Simulation summary

PBEsol run on CaCl2, (111) slab, around 8 angstroms thick, outermost chlorine swapped out for bromine finished: ionisation energy = 7.4 eV
LAK run on cubic perovskite BaSnO3, Au_{Ba} defect, 25% Au doping finished: total spin magnetic moment of the cell = 1 μ_B, maximum local spin moment = 0.500 μ_B
PBE run on Rb4PCl [Pmn21] (remark: doubtful: it includes the strain energy of another functional's geometry) finished: ΔH_f = -0.9 eV/atom
LDA run on orthorhombic Ag2SO4, (001) surface plane, 15.3 Å thin film (remark: doubtful: it includes the strain energy of another functional's geometry) finished: γ_surf = 0.7 J m-2
PET-OMat-S (machine-learned potential) run on NiCu2Au [P2/m] finished: V/N = 13 A^3/atom
PBEsol run on ScAlSb2 [R3m], Ca_{Sc} defect, substitution level 1/7 finished: calculated maximum bandgap in the neighbourhood of the Fermi energy = 0.847 eV, calculated HOMO-LUMO energy gap ΔE_HL = 0.000 eV
rev-vdW-DF2 run on CdSnI3Br [Cm] finished: energy relative to the composition-weighted average of CdSnBr4 and CdSnI4 in their C2/m forms = 6.386 meV atom⁻¹, harmonic average of the effective mass of holes over crystal directions = 0.937 m₀
LDA run on MoWS3Se [P3m1], Bi substituting for Se (next to 3 Mo), 1 in 6 (remark: doubtful) finished: total spin magnetic moment of the cell = 0.035 μ_B, maximum local spin moment = 0.010 μ_B
LDA run on MoReSe4 [Cm], 2D sheet, N = 2 layers finished: density of states within about 0.2 eV of the Fermi energy = 0.426 states/eV per atom
r2SCAN run on InGaSeTe, Ge_{Ga} defect in a sheet, substitution level 1/9 (remark: doubtful) finished: total spin magnetic moment of the cell = 0.500 μ_B, maximum local spin moment = 0.080 μ_B
SevenNet-l3i5 (machine-learned potential) run on half-Heusler ScAuSn finished: V/N = 23 A^3/atom; vs measured: volume 22.04 Å³/atom (diffraction)
PBE run on Li3InGa [R3m] finished: ΔH_f = -0.3 eV/atom
PET-MAD-S 1.6 (machine-learned potential) run on ScInGaAlS6 [Cm] finished: incompressibility = 35 GPa
MACE-MPA-0 (machine-learned potential) run on Ti3Co2NiSi3 [Amm2], (110) surface plane, 3.5 Å thin film finished: γ_surf = 2.3 J m-2
LDA run on AsI3 [P-31m], 2D sheet, N = 2 layers finished: ionisation energy = 6.3 eV
SevenNet-0 (machine-learned potential) run on Li2TaNbO6 [R3], F_{i}^0 defect, pure-element reservoirs, 40-atom supercell finished: energy of formation = 0.3 eV
MS2 run on Bi2SbSe3 [P-3m1], Pb_{Sb} defect, substitution level 1/4 finished: density of states within about 0.4 eV of the Fermi energy = 0.516 states/eV per atom
rev-vdW-DF2 run on hexagonal MoTe2 finished: ΔH_f = -0.3 eV/atom; vs measured: MoTe2 (P21/m): formation enthalpy -84 kJ/mol (powder, 298.15 K, quoted from O'Hare and Hope)
LDA run on In2Al5 [C2/m] finished: V/N = 19 A^3/atom
PBE run on Al4GeSiS10 [Pmn21], S_{i}^0 defect, supercell size: 32 atoms finished: greatest distance moved by any host atom = 0.786 Å
PBE+D3(BJ) run on 2H-WSe2 [P63/mmc], Ta substituting for W, under +0.8% of biaxial strain in the (0001) plane, 12.5% Ta finished: a-axis length = 3.307 Å, cell parameter along the c axis = 12.65 Å, avg. dopant–NN distance (6 neighbors) = 2.564 Å, relative change in volume per atom = -0.755 %
LAK run on AgBiPCl, S_{P} defect in a sheet, with 25% sulfur and +1% equibiaxial strain in the sheet plane (remark: doubtful) finished: ionisation energy = 3.8 eV
PBE run on TiMoAl10 [P312] (remark: doubtful) finished: density of states within about 0.4 eV of the Fermi energy = 0.480 states/eV per atom
PET-MAD-S 1.6 (machine-learned potential) run on Sn3Ge2Si [P3m1], Al_{Sn} defect (next to 3 Ge and 1 Sn), substitution level 1/12 finished: substitutional energy = -0.1 eV